r2SCAN meta-GGA gives GaBPSb (P3m1) a mean atomic volume of 19.2 Å^3/atom.
DFT (PBE) predicts that Cu (No. 225) (under an applied pressure of 8 GPa) has a mean atomic volume of 11.4 Å^3/atom. In the lab, Cu (Fm-3m) at ambient pressure shows a volume of 11.81 Å³/atom (diffraction).
DFT (PBEsol) gives chalcopyrite AgGaTe2 a mean atomic volume of 29.8 Å^3/atom. Experimentally, it has a volume of 29.51 Å³/atom (diffraction).
optB86b-vdW predicts that GeC (R-3m) (+3% uniaxial strain along [1-100]) has a mean atomic volume of 13.0 Å^3/atom.
DFT (PBE) gives hexagonal MoP a mean atomic volume of 14.5 Å^3/atom. Experiment gives MoP (P-6m2) a volume of 14.35 Å³/atom (diffraction).
TPSS gives BN (No. 216) (+2.4% axial strain in the [110] direction) a mean atomic volume of 6.1 Å^3/atom. In experiments on unstrained BN (F-43m), the volume is 5.91 Å³/atom (diffraction).
DFT (PBEsol) gives L12 YPt3 (Pm-3m) a mean atomic volume of 16.8 Å^3/atom. In the lab, it shows a volume of 16.93 Å³/atom (diffraction).
PET-OMAD-S (machine-learned potential) gives Ca2Ge (Fm-3m) a mean atomic volume of 30.0 Å^3/atom. In experiments on Ca2Ge (P63mc), the volume is 31.39 Å³/atom (diffraction).
PET-MAD-S 1.6 (machine-learned potential) predicts that Ti2AlN (No. 194) ((0001) in-plane biaxial strain of -2%) has a mean atomic volume of 12.8 Å^3/atom.
DFT-LDA gives L12 ScAl3 (Pm-3m) a mean atomic volume of 16.5 Å^3/atom.
PET-OMAD-S (machine-learned potential) predicts that Al4Sb3P (P-43m) has a mean atomic volume of 26.7 Å^3/atom.
AM05 gives WMo (No. 129) a mean atomic volume of 15.5 Å^3/atom.
MACE-MPA-0 (machine-learned potential) gives InAlP2 (No. 166) a mean atomic volume of 18.6 Å^3/atom.
DFT (PBE) gives TaAs (No. 43) a mean atomic volume of 17.6 Å^3/atom.
DFT (PBEsol) gives wurtzite AlN (No. 186) (under an applied pressure of 4.5 GPa) a mean atomic volume of 10.2 Å^3/atom. In experiments on AlN (P63mc) at ambient pressure, the volume is 10.43 Å³/atom (diffraction).
PET-OMat-S (machine-learned potential) gives AlGaP2 (No. 160) a mean atomic volume of 20.9 Å^3/atom.